Computed values

Experiment gives Ni4B3 (Pnma) a volume of 8.36 Å³/atom (diffraction).
Q: What does r²SCANh give for o-Ni4B3?
A: The cell volume per atom is 8.1 A^3/atom.

Measurements on RuSb2 (Pnnm) find a = 5.951, b = 6.674, c = 3.179 Å (diffraction, on the paper's own axes).
Q: What does PBE+D3 give for marcasite-type ruthenium diantimonide?
A: The lattice parameter a is 5.967 Å, the cell length b is 6.679 Å and the c lattice constant is 3.176 Å.

Task: estimate the RPBE result for Cd2Re2O7 [Fd-3m] (remark: in its own antiferromagnetic order).
Answer: net magnetization 0.00 μ_B/atom

As measured, PbF2 (Fm-3m) has a volume of 17.38 Å³/atom (diffraction).
Task: estimate the r2SCAN result for beta-plumbous fluoride.
Answer: cell volume per atom 17.3 A^3/atom

In the lab, CoS2 (Pa-3) shows a volume of 14.16 Å³/atom (295 K, diffraction).
Q: What does r2SCAN give for pyrite cobalt disulphide?
A: The cell volume per atom is 14.1 A^3/atom.

Task: estimate the PBE result for HoRh2 [Fd-3m].
Answer: ΔH_f -0.75 eV atom⁻¹

In the lab, Tl3AsSe3 (R3m) shows a band gap of 1.3 eV.
Q: What does QSGW give for Tl3AsSe3 (thallium arsenic selenide) [R3m] (based on the r²SCAN-rVV10 crystal structure)?
A: The calculated E_gap is 1.60 eV.

Task: estimate the r2SCAN result for KFeO2 (potassium monoferrite) [Pbca].
Answer: cohesive energy 4.61 eV atom⁻¹